DFT results

r²SCAN with spin–orbit coupling gives PdSrTe (space group P6₃/mmc) a valence spin splitting of 0.00 meV, a valence spin splitting coefficient α of 0.00 eV Å, a conduction spin splitting of 0.00 meV and a conduction spin splitting coefficient α of 0.00 eV Å. hybrid DFT (HSE06) gives Pu₃HgRb₄S₈ (space group R-3m) a theoretical gap of one spin of 2.12 eV. hybrid DFT (HSE06) gives Nb₂SiTe₄ (space group P2/m) a theoretical band gap of 0.00 eV. In the lab, Nb2SiTe4 (monoclinic layered, P21/c) shows a band gap of 0.39 eV (77 K, scanning tunnelling spectroscopy). DFT (r2SCAN) predicts that Al₂Rh₂Sr (space group P4/nmm) has an absorption of a small sphere in water (400 to 700 nm) of 20 μm²/μm³ and an absorption of a small sphere in water (700 to 1350 nm) of 4.9 μm²/μm³. r²SCAN+rVV10 predicts that Zn₂CdMgSe₄ (space group I-42m) has a bulk over shear modulus of 2.82, a longitudinal sound speed of 4.22 km/s, a transverse sound speed of 2.07 km/s, a mean sound speed of 2.33 km/s, a Debye temperature of 238 K and a minimum lattice thermal conductivity of 0.55 W/(m K). DFT (r2SCAN) predicts that YSn3 (space group I4/mmm) has an interband ε2 (3 eV) of 12 and an interband ε2 (5 eV) of 5.0. DFT (r2SCAN) predicts that recoil-free γ-ray resonance absorption by ruthenium-99 in ordered RuGa₀.₅Al₀.₅ (space group P4/mmm) has an isomer shift against Ru metal (Ru) of -0.48 mm/s, a quadrupole coupling (Ru) of -0.01 mm/s, a field gradient Vzz (Ru) of -0.09 ×10²¹ V/m² and a field gradient's asymmetry (Ru) of 0.00. DFT (r2SCAN) gives Sr2Rh3Sb (space group P63/mmc) a mean Bader charge (Sr) of 1.27 e, a mean Bader charge (Rh) of -0.81 e and a mean Bader charge (Sb) of -0.11 e. DFT (r2SCAN) gives SnCuCoTi (space group F-43m) a distance to the next valence band of its spin of 0.43 eV. DFT (r2SCAN) gives YPt2Ge (space group Cmcm) a nearest neighbours (Pt–Ge) of 2.53 Å and a nearest neighbours (Y–Ge) of 2.91 Å. DFT (r2SCAN) gives L10 HgPt an absorption of a small sphere in water (400 to 700 nm) of 20 μm²/μm³ and an absorption of a small sphere in water (700 to 1350 nm) of 6.3 μm²/μm³. DFT (r2SCAN) gives La2Zn3 (space group Cmcm) an elastic constant (C11) of 48.1 GPa, an elastic constant (C12) of 31.5 GPa, an elastic constant (C13) of 30.5 GPa, an elastic constant (C22) of 84.6 GPa, an elastic constant (C23) of 34.3 GPa and an elastic constant (C33) of 96.9 GPa. r²SCAN+rVV10 gives Tl₂RbI₃ (space group I4/mmm) a mean Bader charge (Rb) of 0.81 e, a mean Bader charge (Tl) of 0.60 e and a mean Bader charge (I) of -0.67 e. r²SCAN+rVV10 shifted to the HSE06 gap predicts that MgCa₂SrBr₈ (space group P2/m) has a refractive index at long wavelengths of 1.79, an electronic permittivity of 3.19, a refractive index at 589 nm of 1.82, a birefringence at long wavelengths of 0.022, a birefringence at 589 nm of 0.023 and a Abbe number of 34. r²SCAN+U predicts that NpCdNaBr₆ (space group P-31c) has a volume of 33.0 Å³/atom. DFT (r2SCAN) predicts that Al₂NiTa₆ (space group P-62m) has an interband ε2 (0.5 eV) of 40, an interband ε2 (0.75 eV) of 27, an interband ε2 (1 eV) of 37, an interband ε2 (1.25 eV) of 36, an interband ε2 (1.5 eV) of 30 and an interband ε2 (2 eV) of 25. DFT (r2SCAN) gives GaTi₂C (space group R-3m) a wavelength (dip in reflectance) of 450 nm and a reflectance (dip in reflectance) of 48 %. r²SCAN+rVV10 gives InLaPo₂ (space group Amm2) a formation energy of -1.10 eV/atom. DFT (r2SCAN) predicts that MoW₁₁O₃₆ (space group Pmmm) has a mean Bader charge (W) of 3.24 e, a mean Bader charge (Mo) of 2.96 e and a mean Bader charge (O) of -1.07 e. DFT (r2SCAN) predicts that Zn₂Pt₃Sc₂ (space group C2/m) has a states at the Fermi level per eV per atom of its element (Sc 3d) of 0.64, a states at the Fermi level per eV per atom of its element (Pt 5d) of 0.15 and a states at the Fermi level per eV per atom of its element (Zn 3d) of 0.008. DFT (r2SCAN) predicts that ScCu₄Te₄ (space group I-42m) has an absorption of a small sphere in water (400 to 700 nm) of 6.6 μm²/μm³ and an absorption of a small sphere in water (700 to 1350 nm) of 5.6 μm²/μm³. DFT (r2SCAN) predicts that NaCaAlSi2O7 (space group P21) has a distance to the next valence band of 0.00 eV. DFT (r2SCAN) gives CoYC₂ (space group Amm2) a mean Bader basin volume (Y) of 13.3 Å³, a mean Bader basin volume (Co) of 12.7 Å³ and a mean Bader basin volume (C) of 10.9 Å³. DFT (r2SCAN) predicts that Y8P3NSe3 (space group R-3m) has a reflectance (450 nm) of 28 %, a reflectance (550 nm) of 20 %, a reflectance (633 nm) of 26 % and a reflectance (650 nm) of 28 %.